[r2SCAN meta-GGA] hexagonal Al₃MnSc₃Si₂(101̄0) surface in P6̄2m, 11.4-Å-thick slab (remark: not the ground state): density of states N(E) averaged over approximately E_F ± 0.2 eV = 0.482 states/eV per atom, spin polarization around the Fermi energy = -51.63 %, highest spin magnetic moment among all atomic sites = 2.975 μ_B
[r²SCAN+D4] cubic ordered AlSb₀.₂₅P₀.₇₅ in P4̄3m: double refraction (n_e − n_o) = 0.000
[HSE06 hybrid DFT] tetragonal gadolinium orthoniobate(101) surface in I4₁/a, 4.7-Å-thick slab (remark: doubtful: the cells may differ in a second way, such as a distortion that only some of them made, so their differences needn't come from the stated change): calculated bandgap energy = 4.84 eV [expt.: GdNbO4 (C2/c): optical gap 4.93 eV (from a fit that allows for excitons, at an unstated temperature, by diffuse reflectance, on a powder)]
[HSE06 hybrid DFT] monoclinic RhKSe₂ in C2/m: bulk modulus B_0 = 60 GPa
[HSE06 hybrid DFT] monoclinic In₃Ag₄Au₅ in Cm, neutral V_{In} (next to 3 Ag, 5 Au and 4 In), calculated in a cell of 36 atoms: density of states N(E) averaged over approximately E_F ± 0.4 eV = 0.234 states/eV per atom
[r2SCAN meta-GGA] tetragonal distrontium silicate in I4/mmm: volume = 12.0 Å3/atom
[HSE06 hybrid DFT] tetragonal YLa₂Sb₂(100) surface in P4/mbm, 12.5-Å-thick slab (remark: doubtful: it includes the strain energy of another functional's geometry): surface energy γ = 1.23 J/m^2
[r²SCAN+D4] monoclinic Bi₂Sr₂O₂Te₃(010) surface in C2/m, 4.2-Å-thick slab: surface energy γ = 0.46 J/m^2
[DFT-LDA] orthorhombic BiY₂SbO₈(010) surface in Cmmm, 3.6-Å-thick slab: calculated lowest direct band-gap energy E_dir = 0.643 eV
[evGW@r²SCAN] monoclinic ordered GaAs₀.₈₇₅Sb₀.₁₂₅ in Pm: calculated largest E_g near the Fermi energy = 1.068 eV, calculated energy of the lowest unoccupied state relative to the highest occupied state = 1.068 eV
[BEEF-vdW] Bi₂Ti₆N, (0001)-oriented slab, slab thickness of about 14 Å, indexed in the ordered cell, Bi atoms nearest the surface replaced with As: spin polarization around the Fermi energy = -1.12 %, highest spin magnetic moment among all atomic sites = 0.785 μ_B
[DFT (PBEsol)] Yb9Si13Ge2 in R3, far pair (remark: doubtful): density of states N(E) averaged over approximately E_F ± 0.4 eV = 3.069 states/eV per atom
[r2SCAN meta-GGA] tetragonal Al₂Ni₉Mo in P4/mmm: density of states N(E) averaged over approximately E_F ± 0.4 eV = 0.630 states/eV per atom
[HSE06 hybrid DFT] monoclinic Cd₂MgTe₃(010) surface in Cc, 6.9-Å-thick slab: EA = 3.28 eV
[SevenNet-0 (machine-learned potential)] tetragonal NiPtCo₄Fe₆ in P4mm (remark: doubtful: it relaxed to a cell whose proportions differ from the given one's by over 8%): C44 = 78.00 GPa, VRH Poisson's ratio = 0.310
[HSE06 hybrid DFT] InBiSe2 in R3m, (11-20) surface, 4.2 Å film: EA = 2.98 eV
[WC] Sc4Rh2CuZn in R-3m, (10-10) surface, 3.9 Å film: density of states N(E) averaged over approximately E_F ± 0.2 eV = 0.851 states/eV per atom
[DFT (PBEsol)] hexagonal Sn₃NiPd₂La₃(101̄0) surface in P6̄2m, 6.6-Å-thick slab: work function = 2.73 eV
[r2SCAN meta-GGA] hexagonal Zn₃Ti(0001) surface in P6₃/mmc, 6.4-Å-thick slab: work function = 4.24 eV
[r2SCAN meta-GGA] La2Fe2P2N in C2/m: calculated bandgap energy = 0.00 eV
[DFT-LDA] 1T-cobalt diselenide, atomically thin sheet, 3 monolayers: calculated bandgap energy = 0.00 eV [expt.: bulk CoSe2 (pyrite, Pa-3): band gap 0 eV (a metal, no gap)]
[r²SCAN+SOC] orthorhombic Rh₅Mg₂B₄ in Fmmm, N_{B}, 8.33% N substitution: density of states N(E) averaged over approximately E_F ± 0.4 eV = 0.191 states/eV per atom
[r2SCAN meta-GGA] Mo2CSi in P-6m2, neutral H interstitial, 36-atom cell: density of states N(E) averaged over approximately E_F ± 0.4 eV = 0.409 states/eV per atom
[r2SCAN meta-GGA] monoclinic Mn₂Na₃SbO₆ in C2/m, neutral V_{Mn}, calculated in a cell of 48 atoms: calculated largest E_g near the Fermi energy = 0.477 eV, calculated energy of the lowest unoccupied state relative to the highest occupied state = 0.477 eV